Mn₂IrRh₂PtAl₂ (P4̄m2) | HSEsol | calculated VBM–CBM gap: 0.00 eV
ordered K₀.₇₅Na₀.₂₅Cl₂F (I4/mmm) | HSE06 | calculated VBM–CBM gap: 3.96 eV
ordered NiS₀.₅Se₀.₅ (Cmmm) | HSE06 (remark: doubtful) | calculated VBM–CBM gap: 0.87 eV
La₂GaAl₄Si (Amm2) | MS0 | calculated VBM–CBM gap: 0.00 eV
wurtzite-stannite Cu2ZnGeS4 (Pmn21) | HSE06 | calculated VBM–CBM gap: 1.84 eV; vs measured: band gap = 2.2 eV (orthorhombic)
PbHg₂S₃ (P3m1) | DD-PBE0 | calculated VBM–CBM gap: 0.85 eV
CeAu₂In (Fm3̄m) | HSE06 | calculated VBM–CBM gap: 0.00 eV
Nb₂Au₄Cd₃ (P3̄m1), in the unit cell of Zr₂Au₄Cd₃ | HSE06 | calculated VBM–CBM gap: 0.00 eV
Ta₅Pb (Cmmm) | HSEsol | calculated VBM–CBM gap: 0.00 eV
YRu2Cd3 (P6/mmm) | HSE06 | calculated VBM–CBM gap: 0.00 eV
Ba₆GaBiSb (P6̄) | HSE12s | calculated VBM–CBM gap: 0.00 eV
Pb3SSe2 (C2/m), C2/m order | HSE12s | calculated VBM–CBM gap: 0.75 eV
silver gallium diselenide (P3m1), in the unit cell of AgGaS₂ | HSE06 | calculated VBM–CBM gap: 0.75 eV; vs measured: unstrained AgGaSe2 (I-42d): band gap = 1.8 eV (powder, optical band gap)
VSb₃S₈ (R3̄m), in the unit cell of VSb₃Se₈ | HSE06+D3(BJ) | calculated VBM–CBM gap: 0.00 eV
SbS₂ (C2/m) | HSE06+D3 | calculated VBM–CBM gap: 1.63 eV
ordered ZrS₀.₅Se₁.₅, two-dimensional (2D) nanosheet | HSE06@PBE | calculated VBM–CBM gap: 1.51 eV